With B3LYP, we obtain for bixbyite-type Tm<sub>2</sub>S<sub>3</sub> a lattice constant a of 12.649 Å. When Tm2S3 (Ia-3) is measured, a = 12.489 Å (diffraction).
Calculations on C14 HfMn2 (P63/mmc) with PBE yield a lattice constant a of 4.894 Å and a lattice constant c of 8.153 Å. Measurements on it find a = 5.007, c = 8.237 Å (MgZn2 type (C14)).
Calculations on Ba2 In1 Se5 Sm1 (Cmc2<sub>1</sub>) with optB86b-vdW yield a lattice constant a of 4.305 Å, a lattice constant b of 18.862 Å and a lattice constant c of 13.270 Å. In experiments on it, a = 4.287, b = 18.805, c = 13.25 Å (153 K, diffraction, on the paper's own axes).
Calculations on P1 Re2 (Pnma) with BLYP yield a lattice constant a of 5.615 Å, a lattice constant b of 3.019 Å and a lattice constant c of 10.315 Å. Measurements on it find a = 5.54, b = 2.939, c = 10.04 Å (diffraction, on the paper's own axes).